When PO2 in Pmn21 is calculated with r2SCAN+rVV10, the V/N is 14.3 A^3/atom. When sodium metaborate in #167 is calculated with r2SCAN+rVV10, the shear modulus is 24 GPa and the elastic modulus is 64 GPa. When Nb₂Rh₂GaSb in #122 is calculated with r²SCAN, the net magnetization is 0.00 μ_B/atom. When CsNa₂ in #140 is calculated with r²SCAN, the net magnetization is 0.00 μ_B/atom. When Gd(NH₂)F₂ in #11 is calculated with the learned potential PET-OMATPES, the MLIP-only relaxed energy of the most stable alternative structure found minus that of the crystal is -11 meV per atom. We ran GGA-PBE on nickeline (NiAs) in P63/mmc and found that its V/N is 14.5 A^3/atom. Experiment gives it a volume of 14.07 Å³/atom (diffraction). We ran r²SCAN on Ti3Ru2Rh2Sn4 in R-3m and found that its net magnetization is 0.00 μ_B/atom. We ran r²SCAN on Cs₂PdBiAs in #11 and found that its density is 5.75 g/cm^3, its E_compound − E_competing phases is 17 meV per atom and its crystal binding energy relative to isolated atoms is 2.69 eV atom⁻¹. When LuThIr in #62 is calculated with r²SCAN, the V/N is 25.2 A^3/atom. We ran r2SCAN+rVV10 on RbNi(SeH)Se in Pnma and found that its density is 4.16 g/cm^3, its E_compound − E_competing phases is 95 meV per atom and its crystal binding energy relative to isolated atoms is 3.24 eV atom⁻¹. We ran r²SCAN on Y2NbBe4S in R3m and found that its density is 4.40 g/cm^3, its E_compound − E_competing phases is 307 meV per atom, its crystal binding energy relative to isolated atoms is 4.52 eV atom⁻¹ and its electronic density of states at the Fermi level N(E_F) is 0.52 per eV per atom. When CsNaP₃ in #69 is calculated with HSEsol, the net magnetization is 0.00 μ_B/atom. When Cu₂AlCrO₄ in #166 is calculated with r2SCAN+U, the heat of formation is -2.04 eV atom⁻¹. When orthorhombic BaCl2 in Pnma is calculated with r²SCAN, the shear modulus is 13 GPa and the elastic modulus is 35 GPa. When RbSrPt₄ in #65 is calculated with r²SCAN, the net magnetization is 0.00 μ_B/atom. When Cr₂O₃F in #1 is calculated with r2SCAN+U, the E_compound − E_competing phases is 37 meV per atom. We ran HSE on 2H-tungsten(IV) sulfide and found that its theoretical band gap E_g is 1.60 eV. Experimentally, it has a band gap of 1.35 eV (indirect). We ran an optimally tuned hybrid (PBE-based, with a spin-orbit correction) on Li₂MgZrO₄ in #119 and found that its theoretical energy difference ΔE_g between the smallest direct and fundamental band gaps using the optimally tuned (OT) hybrid is 0.22 eV. We ran r²SCAN on Ca₃Cu₃Si₄ in #63 and found that its heat of formation is -0.47 eV atom⁻¹. We ran r²SCAN on Ni4BeAl in P4/mmm and found that its V/N is 10.2 A^3/atom. When KZnCrO3 in R3m is calculated with HSE, the theoretical E_g^dir is 4.34 eV. We ran G0W0 with the Bethe-Salpeter equation (from r2SCAN) on AcAlF6 in R-3 and found that its theoretical E_g^opt (G0W0+BSE) is 11.33 eV, its energy of the lowest-lying direct excitonic state at the G₀W₀+BSE level is 11.33 eV and its theoretical E_b of the optical-gap exciton is 1.11 eV. We ran HSE on Y₄Se₅S in #26 and found that its theoretical E_g^dir is 1.20 eV. We ran LDA on Li₂ZnIn₂S₅ in #2 and found that its density is 4.54 g/cm^3.